Computed values

WSiC2 (P6_3mc, no. 186), neutral interstitial copper, 32-site supercell, all Δμ = 0 relative to the elemental phases by DFT-PBEsol => formation energy 1.17 eV
TaWTe4 (P-6m2), neutral Te vacancy (next to 3 W), 24-atom cell, from the pure elements by rev-vdW-DF2 => formation energy 3.19 eV
ordered Cs0.5K0.5HF2 (I422, no. 97), neutral potassium antisite on the cesium site, biaxially strained by -1.5% in the (001) plane, supercell of 32 atoms, pure-element chemical potentials by RPBE (remark: doubtful: it includes the strain energy of another functional's geometry) => formation energy -0.76 eV
Ga2AlAs3 (Imm2, no. 44), neutral arsenic antisite on the gallium site, 30-site supercell, all Δμ = 0 relative to the elemental phases by DFT-PBEsol => formation energy 2.01 eV
RuCuAl (F-43m, no. 216), neutral ruthenium monovacancy, 24-site supercell, all Δμ = 0 relative to the elemental phases by DFT-r2SCAN (remark: doubtful: it includes the strain energy of another functional's geometry) => formation energy 0.13 eV
Pd (Fm-3m), neutral Pd vacancy, 27-atom cell, from the pure elements by DFT-PBEsol => formation energy 1.52 eV [experiment: Pd (Fm-3m): vacancy formation energy 1.85 eV (by positron annihilation)]
ordered Ga0.5Al0.5P (I-42d, no. 122), neutral phosphorus antisite on the gallium site, 32-site supercell, all Δμ = 0 relative to the elemental phases by PBE+D3(BJ) (remark: doubtful: it includes the strain energy of another functional's geometry) => formation energy 2.52 eV
Ga3AlO6 (R3), neutral Ga-on-Al antisite, 40-atom cell, from the pure elements by SevenNet-0 (machine-learned potential) => formation energy 3.02 eV